{"compound": "TiIrGe", "space_group": "P-6m2, no. 187", "method": "r2SCAN meta-GGA", "lowest optical phonon at the zone centre (negative if imaginary) [cm⁻¹]": 112.3}
{"compound": "Sc2SiS", "space_group": "R-3m", "method": "HSE06 hybrid DFT", "density of states within about 0.2 eV of the Fermi level [states/eV per atom]": 0.192, "mean Fermi velocity [10⁵ m/s]": 6.173}
{"compound": "Ca2RhNi2", "space_group": "Immm", "method": "WC", "density of states within about 0.2 eV of the Fermi level [states/eV per atom]": 0.667}
{"compound": "ordered Lu2Se1.5S1.5", "space_group": "Pmc21, no. 26", "method": "PET-OMat-S (machine-learned potential)", "lowest optical phonon at the zone centre (negative if imaginary) [cm⁻¹]": 34.54}
{"compound": "zirconium(IV) sulfide (ZrS2)", "space_group": "Pbca, no. 61", "method": "r2SCAN meta-GGA", "remark": "without LO-TO splitting", "highest zone-center phonon frequency [cm⁻¹]": 401, "measured": "ZrS2 (P-3m1): highest zone-centre phonon 335 cm⁻¹ (Raman at room temperature)"}
{"compound": "Ba2BeN2", "space_group": "I4/mmm, no. 139", "method": "revTPSS", "calculated smallest direct gap [eV]": 0.828}
{"compound": "KNaSr2Br6", "space_group": "R3, no. 146", "method": "DFT-LDA", "volume [Å³ per atom]": 33}
{"compound": "Ga7P3Bi2Sb2", "space_group": "R3m, no. 160", "method": "PET-OMat-S (machine-learned potential)", "volume [Å³ per atom]": 27}
{"compound": "MgYScIn", "space_group": "F-43m", "method": "AM05", "remark": "without LO-TO splitting", "highest zone-center phonon frequency [cm⁻¹]": 240}
{"compound": "NbCo2Cu", "space_group": "Fm-3m, no. 225", "method": "r2SCAN meta-GGA", "formation energy [eV per atom]": 0.0}
{"compound": "MgGaInSe2Te2", "space_group": "C2, no. 5", "method": "LMBJ", "calculated band gap [eV]": 2.0}
{"compound": "Ga5P2As2Sb", "space_group": "R3m", "system": "at 1.5 GPa", "method": "r2SCANh", "calculated band gap [eV]": 0.7}